[PW91] PbSi4Ge5 (I-4m2, no. 119) (remark: doubtful): density of states within about 0.2 eV of the Fermi level = 0.059 states/eV per atom
[r2SCAN+rVV10] MoTaSe2Te2 (P-6m2, no. 187) (remark: doubtful: it includes the strain energy of another functional's geometry): energy of formation = -0.5 eV/atom
[PBE+D3(BJ)] RhRu3 (Pm-3m, no. 221): volume = 14 Å³/atom
[CHGNet 0.3.0 (machine-learned potential)] Ti4C3N (R-3m), -3% biaxial strain in the (0001) plane: energy relative to the unstrained cell = 22.90 meV/atom, mean in-plane stress, positive in tension = -12.99 GPa
[PET-OMAD-S (machine-learned potential)] SnCu2Ag (Pm, no. 6), ε_[001] = +2.4%, uniaxial: volume = 15 Å³/atom
[HSE06@PBE] Ga2TeSe (P-6m2, no. 187): calculated band gap = 0.7 eV; vs measured: GaTe0.5Se0.5 (alloy, monoclinic, C2/m): band gap = 1.8 eV (nanostructure, photoluminescence)
[HSE06+D3(BJ)-ATM] HfZr3Se8 (P-3m1), +1.6% biaxial strain in the (0001) plane (remark: doubtful: the step to a band edge, which was taken from another method's bands, may not hold here): calculated smallest direct gap = 0.879 eV
[LDA] AlSc2Y3N6 (P2/m, no. 10) (remark: doubtful: it includes the strain energy of another functional's geometry): energy of formation = -1.9 eV/atom
[SevenNet-0 (machine-learned potential)] CoWGe (P-62m, no. 189): shear modulus (Hill average) = 46.19 GPa, Young's modulus (Hill average) = 130.3 GPa, elastic constant C11 = 295.1 GPa, elastic constant C12 = 211.2 GPa, elastic constant C13 = 220.6 GPa, elastic constant C33 = 284.6 GPa
[rev-vdW-DF2] MoSeTe (P-6m2) (remark: doubtful): hole mass (harmonic mean over directions) = 0.918 m_e
[PBEsol] γ-CuTi-type AgZr, under biaxial strain of -1% in the (100) plane: volume = 19 Å³/atom; vs measured: unstrained AgZr (P4/nmm): volume = 19.85 Å³/atom (diffraction)
[PBEsol] CuInSe2 (R3m): volume = 24 Å³/atom; vs measured: CuInSe2 (I-42d): volume = 24.29 Å³/atom (diffraction)
[PBEsol] cadmoselite (cadmium(II) selenide), under biaxial strain of -0.8% in the (0001) plane: energy relative to the unstrained cell = 1.089 meV/atom, mean in-plane stress, positive in tension = -0.669 GPa
[CHGNet 0.3.0 (machine-learned potential)] V2NbHfO8 (P2/m, no. 10), under biaxial strain of +3% in the (001) plane: volume = 12 Å³/atom
[r2SCAN] AgCo (R-3m, no. 166): net moment = 0.9 μB/atom
[MACE-MPA-0 (machine-learned potential)] VCo3 (I4/mmm) (remark: without LO-TO splitting): top optical phonon = 226 cm-1
[PBEsol] Fe2BiLaO6 (R32, no. 155), ferromagnetically ordered: density of states within about 0.2 eV of the Fermi level = 0.582 states/eV per atom, spin polarisation near the Fermi level = -62.25 %, largest spin moment on one atom = 2.571 μB
[LDA] InGa2AlAs4 (Cm), -0.75% uniaxial strain along [001]: hole mass (harmonic mean over directions) = 0.092 m_e, energy relative to the unstrained cell = 0.455 meV/atom, uniaxial stress, positive in tension = -0.778 GPa
[GW (G₀W₀@PBE)] Ga2YBN4 (P3m1, no. 156), at the lattice parameters of ScGa2BN4: calculated band gap = 2.8 eV
[GFN1-xTB (tight binding)] carborundum (SiC) (P63/mmc, no. 194), external pressure of 8 GPa (remark: doubtful: it relaxed to a cell whose proportions differ from the given one's by over 8%): volume = 13 Å³/atom; vs measured: SiC (R3m) at ambient pressure: volume = 10.33 Å³/atom (diffraction)
[GLLB-SC] SnSiO4 (Pmn21, no. 31), under biaxial strain of +1.5% in the (100) plane: calculated band gap = 4.0 eV
[PET-OMat-S (machine-learned potential)] TiMoCo (Ima2), +2.4% biaxial strain in the (100) plane: volume = 15 Å³/atom
[PBE] Ga4Ag3Ba (P4/mmm, no. 123): volume = 23 Å³/atom
[PBE] AlInCu2Co2 (P-6m2, no. 187): energy of formation = 0.0 eV/atom